## TaNbW2S4Se4 (No. 187)
PBE+D3(BJ) results
remark: without LO-TO splitting
maximum zone-center phonon frequency (no LO-TO splitting): 401 cm-1

## Cs2YTa2O8 (P4/mmm)
SevenNet-0 (machine-learned potential) results
remark: without LO-TO splitting
maximum zone-center phonon frequency (no LO-TO splitting): 857 cm-1

## zinc-blende SiGe (F-43m), +1.8% shear strain between [110] and [001]
PBE results
remark: without LO-TO splitting
maximum zone-center phonon frequency (no LO-TO splitting): 403 cm-1
measured: Si0.5Ge0.5 (diamond-type random alloy, Fd-3m): highest zone-centre phonon = 490 cm⁻¹ (film, 300 K, Raman scattering)

## RhIrNiAl (No. 160)
SevenNet-l3i5 (machine-learned potential) results
remark: without LO-TO splitting
maximum zone-center phonon frequency (no LO-TO splitting): 364 cm-1

## SrPbO2 (P4/mmm)
PBEsol results
remark: without LO-TO splitting
maximum zone-center phonon frequency (no LO-TO splitting): 244 cm-1

## MnFe2Pt2Co7 (Pmm2)
PET-OMat-S (machine-learned potential) results
remark: without LO-TO splitting
maximum zone-center phonon frequency (no LO-TO splitting): 278 cm-1

## TiVMoN3 (No. 156)
SevenNet-0 (machine-learned potential) results
remark: without LO-TO splitting
maximum zone-center phonon frequency (no LO-TO splitting): 586 cm-1

## TlPb2 (No. 191)
MACE-MPA-0 (machine-learned potential) results
remark: without LO-TO splitting
maximum zone-center phonon frequency (no LO-TO splitting): 77 cm-1

## Ir2Si (No. 194), at 10 GPa
LDA results
remark: without LO-TO splitting
maximum zone-center phonon frequency (no LO-TO splitting): 392 cm-1

## silicon carbide (SiC) (No. 216), at the lattice parameters of GeC
PET-OMAD-S+D3(BJ) (machine-learned potential) results
remark: without LO-TO splitting
maximum zone-center phonon frequency (no LO-TO splitting): 682 cm-1
measured: unstrained SiC (3C (zinc blende), F-43m): highest zone-centre phonon = 797.5 cm⁻¹ (292 K, FTIR reflectance)

## YSi2NbO8 (I-4)
SevenNet-l3i5 (machine-learned potential) results
remark: without LO-TO splitting
maximum zone-center phonon frequency (no LO-TO splitting): 832 cm-1

## Mn2NiCu (No. 160)
PET-OMat-S (machine-learned potential) results
remark: without LO-TO splitting
maximum zone-center phonon frequency (no LO-TO splitting): 321 cm-1

## Fe3CoNi2 (No. 123)
MEAM (force field) results
remark: without LO-TO splitting
maximum zone-center phonon frequency (no LO-TO splitting): 270 cm-1

## Ge3Si (No. 186), -0.8% isotropic strain within the (0001) plane
Tersoff (force field) results
remark: without LO-TO splitting
maximum zone-center phonon frequency (no LO-TO splitting): 436 cm-1

## Sr2NbTiO6 (No. 123)
PBE results
remark: without LO-TO splitting
maximum zone-center phonon frequency (no LO-TO splitting): 635 cm-1

## LiCu2Zn (No. 123)
LDA results
remark: without LO-TO splitting
maximum zone-center phonon frequency (no LO-TO splitting): 503 cm-1

## HfNBr (R-3m), on the lattice of HfNCl
PBE+D3(BJ) results
remark: without LO-TO splitting
maximum zone-center phonon frequency (no LO-TO splitting): 630 cm-1

## HfPtS2Se2 (No. 10)
MACE-MPA-0+D3(BJ) (machine-learned potential) results
remark: without LO-TO splitting
maximum zone-center phonon frequency (no LO-TO splitting): 305 cm-1

## GeSi3 (No. 115)
LDA results
remark: without LO-TO splitting
maximum zone-center phonon frequency (no LO-TO splitting): 490 cm-1
measured: Si0.75Ge0.25 (diamond-type random alloy, Fd-3m): highest zone-centre phonon = 502 cm⁻¹ (film, 300 K, Raman scattering)

## zirconium germanate (ZrGeO4) (No. 115)
MACE-MPA-0 (machine-learned potential) results
remark: without LO-TO splitting
maximum zone-center phonon frequency (no LO-TO splitting): 670 cm-1
measured: ZrGeO4 (I41/a): highest zone-centre phonon = 802 cm⁻¹ (powder, Raman spectroscopy)

## Ruddlesden-Popper barium orthostannate (No. 139)
CHGNet 0.3.0+D3(BJ) (machine-learned potential) results
remark: without LO-TO splitting
maximum zone-center phonon frequency (no LO-TO splitting): 534 cm-1

## 3R-tungsten disulfide, -1% isotropic strain within the (10-10) plane
PBE+D3(BJ) results
remark: without LO-TO splitting
maximum zone-center phonon frequency (no LO-TO splitting): 434 cm-1
measured: WS2 (P63/mmc): highest zone-centre phonon = 438 cm⁻¹ (at 300 K, by infrared reflectance, on a pressed pellet)

## titanium dioxide-II (No. 60)
LDA results
remark: without LO-TO splitting
maximum zone-center phonon frequency (no LO-TO splitting): 823 cm-1
measured: TiO2 (rutile, P42/mnm): highest zone-centre phonon = 826 cm⁻¹ (Raman-active B2g mode)

## WC-type molybdenum monocarbide
PBE results
remark: without LO-TO splitting
maximum zone-center phonon frequency (no LO-TO splitting): 591 cm-1

## Ge3Sn (No. 164), -1.6% isotropic strain within the (0001) plane
SevenNet-l3i5 (machine-learned potential) results
remark: without LO-TO splitting
maximum zone-center phonon frequency (no LO-TO splitting): 222 cm-1

## rock-salt titanium carbide
SevenNet-0 (machine-learned potential) results
remark: without LO-TO splitting
maximum zone-center phonon frequency (no LO-TO splitting): 358 cm-1

## cubic potassium tantalate, -3% axial strain in the [111] direction
PBE results
remark: without LO-TO splitting
maximum zone-center phonon frequency (no LO-TO splitting): 533 cm-1
measured: unstrained KTaO3 (cubic perovskite, Pm-3m): highest zone-centre phonon = 838 cm⁻¹ (232 K, infrared reflectance)

## Y2MnSe4 (No. 227)
MACE-MPA-0 (machine-learned potential) results
remark: without LO-TO splitting
maximum zone-center phonon frequency (no LO-TO splitting): 228 cm-1

## NbSe2, sheet, +1.2% biaxial strain in its plane
PBE results
remark: without LO-TO splitting
maximum zone-center phonon frequency (no LO-TO splitting): 277 cm-1

## indium(I) bromide (InBr) (No. 63), +2% axial strain in the [100] direction
LDA results
remark: without LO-TO splitting
maximum zone-center phonon frequency (no LO-TO splitting): 112 cm-1

## L10 FeNi
MACE-MPA-0 (machine-learned potential) results
remark: without LO-TO splitting
maximum zone-center phonon frequency (no LO-TO splitting): 251 cm-1

## vanadium phosphide (VP) (No. 225)
PBE results
remark: doubtful; without LO-TO splitting
maximum zone-center phonon frequency (no LO-TO splitting): 319 cm-1